[DFT-LDA] Y3TlP4 (space group #221): DOS within ~0.2 eV of E_F = 0.268 states/eV per atom
[vdW-DF-cx] La2FeAlO6 (space group #123), pressure: 5 GPa: DOS within ~0.2 eV of E_F = 0.266 states/eV per atom, spin polarisation in the vicinity of the Fermi level = -58.05 %
[LAK] Ag2AuSn (space group #216): DOS within ~0.2 eV of E_F = 0.237 states/eV per atom, average Fermi velocity = 10.35 10⁵ m/s
[DFT-LDA] In4AuSb5 (space group Cm), on the lattice of In4GaSb5: DOS within ~0.2 eV of E_F = 0.373 states/eV per atom
[PBE+D3(BJ)] TiSnTaS6 (space group P3m1), +1% biaxial strain in the (0001) plane: DOS within ~0.2 eV of E_F = 0.292 states/eV per atom, E_strained − E_unstrained = 1.882 meV per atom, average in-plane stress (tensile positive) = 1.736 GPa
[GGA-PBE] CoPt (space group #221): DOS within ~0.2 eV of E_F = 1.620 states/eV per atom, spin polarisation in the vicinity of the Fermi level = -87.07 %, max. atomic spin moment m_s = 1.994 μB; vs measured: CoPt (P4/mmm): ordered moment 1.7 μB (for Co, on a powder)
[r2SCAN meta-GGA] AuAg4 (space group Ccce), on the lattice of AuSn4 (remark: doubtful: a control may not isolate what it is meant to, or may not be quite as described): DOS within ~0.2 eV of E_F = 0.321 states/eV per atom
[PW91] PbSi2CGe2 (space group #156) (remark: doubtful): DOS within ~0.2 eV of E_F = 0.319 states/eV per atom
[GGA-PBEsol] ordered Nb0.5Ta0.5W (space group #35): DOS within ~0.2 eV of E_F = 0.649 states/eV per atom, average Fermi velocity = 5.913 10⁵ m/s, intraband plasma frequency ω_p (isotropic average) = 7.100 eV, direction-averaged ρλ = 7.449 10⁻¹⁶ Ω m²
[revTPSS] Ru2Ni2CuAl5 (space group #10), uniaxial [001] strain of +2.4%, laterally clamped: DOS within ~0.2 eV of E_F = 0.339 states/eV per atom
[GGA-PBE] C15 LuCo2: DOS within ~0.2 eV of E_F = 1.169 states/eV per atom, spin polarisation in the vicinity of the Fermi level = -62.93 %, max. atomic spin moment m_s = 1.182 μB
[rSCAN] FeCrSi2 (space group #4), uniaxially strained by +3% along [100]: DOS within ~0.2 eV of E_F = 0.597 states/eV per atom, spin polarisation in the vicinity of the Fermi level = -49.40 %, max. atomic spin moment m_s = 1.096 μB